Computed values

Cs2TaOBr5 in I4mm (at 3 GPa) was studied in r2SCAN meta-GGA, where its mean atomic volume equals 30 Å³ per atom.

NbF5 in P4/n, No. 85 was studied in PET-OMAD-S+D3(BJ) (machine-learned potential), where its mean atomic volume equals 14 Å³ per atom. When NbF5 (C2/m) is measured, the volume is 14.72 Å³/atom (diffraction).

Within Stillinger-Weber (force field), Cd3Zn5Se4Te4 in R3m, No. 160 (-2.25% uniaxial strain along [0001]) is found to have a mean atomic volume of 27 Å³ per atom.

Within DFT (PBEsol), MgPd5 in R32 is found to have a mean atomic volume of 15 Å³ per atom.